Simulation summary

- rhombohedral SrTiO3 (strontium titanate) in #167: r²SCAN volume 12 Å³ per atom [observed: SrTiO3 (Pm-3m): volume = 11.91 Å³/atom (diffraction)]
- orthorhombic PtGaGe in #62: r²SCAN density 11.29 g/cm³, energy above competing phases 219 meV/atom, cohesive energy 4.40 eV/atom, states at Fermi level 0.40 per eV per atom
- antifluorite lithium polonide: HSE06 theoretical least direct gap 2.65 eV
- tetragonal NaNiGe in #129, (001) surface, NM calculation: r2SCAN+rVV10 surface energy 0.3 J/m²
- triclinic Na4PbO4 (sodium orthoplumbate) in #2: r²SCAN depth of the self-trapped hole's level 1.76 eV, hole self-trapping energy 0.72 eV
- monoclinic Na2HfO3 (sodium hafnate) in #15: HSE06 theoretical band gap 6.4 eV
- CdTe doped to 10^17.75 cm⁻³ with lithium and grown at 1000 °C with the anion chemical potential a fraction 1 of the way from the anion-poor to the anion-rich limit: our DFT code (r2SCAN) (remark: in holes, at the solubility limit) log10 of the doping limit per cm³ 20.40
- orthorhombic BiSb3Se6 in #31: r2SCAN+rVV10 net moment 0.0 μB per atom
- trigonal NpAl2Si2 in #164: r²SCAN density 5.65 g/cm³, energy above competing phases -8 meV/atom, cohesive energy 4.51 eV/atom, states at Fermi level 0.40 per eV per atom
- InAsO4 in P2/c: G0W0 from r2SCAN, before the exciton theoretical band gap by G0W0, before the exciton 3.67 eV
- tetragonal NpPd5Al2 in #139: the Hubbard-I limit (on PBEsol, with multiplets scaled as the lanthanides' are) f ion's valence in the Hubbard-I limit 3, energy to bring an electron from the filled bands into the f shell, in the Hubbard-I limit 3.6 eV
- tetragonal Cs2EuBr4 in #139: r2SCAN+rVV10 (remark: the magnetic order is undecided) largest atomic moment 6.87 μB, magnetisation 0.27 T, lead of parallel spins over the best other order 0.0 meV per magnetic atom
- Ir(111)-supported Cu3Ga overlayer (applied strain −1%, 150 °C, 10000 Pa): our DFT code (PBE) (remark: counted from water less hydrogen) energy of adsorbed O 0.69 eV
- SnSe doped to 10^20.45 cm⁻³ with sodium and grown at 700 °C with the anion chemical potential a fraction 1 of the way from the anion-poor to the anion-rich limit: VASP (PBEsol) log10 of the holes per cm³ 20.60, log10 of the compensating charge per cm³ 15.98, supersaturation -0.211 eV
- hexagonal Ni2In, compare: mixture: PBEsol against the same mixture energy in PBEsol above the mixture of its competing phases 99 meV per atom
- hexagonal Ni2SbTe2 in #186: r²SCAN volume 21 Å³ per atom [observed: Ni2SbTe2 (P63/mmc): volume = 20.63 Å³/atom (diffraction)]
- LiRaPt2Al2 in P-3m1: r2SCAN+rVV10 density 8.86 g/cm³, energy above competing phases 16 meV/atom, cohesive energy 4.67 eV/atom, states at Fermi level 0.38 per eV per atom
- orthorhombic ThTc2B2 in #70, (111) surface: RPBE (remark: on (111), nearest to B and Tc) barrier to splitting gaseous N2 in RPBE 0.07 eV, barrier to splitting adsorbed N2 in RPBE 1.04 eV, transition-state energy for splitting N2 in RPBE 0.07 eV, energy of N2's fragments side by side in RPBE -1.77 eV
- hexagonal KIr3Ga2 in #191: r²SCAN energy of formation -0.1 eV per atom
- orthorhombic W7B2 in #65, (010) surface: RPBE adsorption energy of whole N2 in RPBE -0.32 eV
- PbCuAsS3 in Pmn21: r2SCAN+rVV10, averaged at 300 K mean hole mass 0.92 mₑ
- trigonal K2LiAlCl6 in #164: r2SCAN+rVV10 theoretical band gap 5.2 eV
- CaCeBi2O6 in Pm: r²SCAN density 6.81 g/cm³, cohesive energy 5.10 eV/atom
- cubic La3Ac in #221, (100) surface: PBE surface energy 0.7 J/m²
- 2H-AlGa3N4 (thickness 25 µm, doping 2e15 cm⁻³): PBEsol energy above the binaries 4.1 meV per atom
- KCuNb2S4 in P3m1: r²SCAN density 4.75 g/cm³, energy above competing phases 95 meV/atom, cohesive energy 4.86 eV/atom
- La3InBr3 in Pm-3m: r2SCAN+rVV10 theoretical band gap 0.0 eV
- tetragonal Tl2Zn3Se4 in #115: r2SCAN+rVV10 density 6.86 g/cm³, energy above competing phases 39 meV/atom, cohesive energy 2.94 eV/atom
- NiS2 in P-3m1, (0001) surface, no spin: r²SCAN surface energy 0.0 J/m²
- monoclinic LaBSe3 in #14: r2SCAN+rVV10 volume 24 Å³ per atom
- triclinic Ca(PF6)F in #2: r²SCAN energy of formation -3.3 eV per atom
- UAl2 in P63/mmc: r²SCAN volume 20 Å³ per atom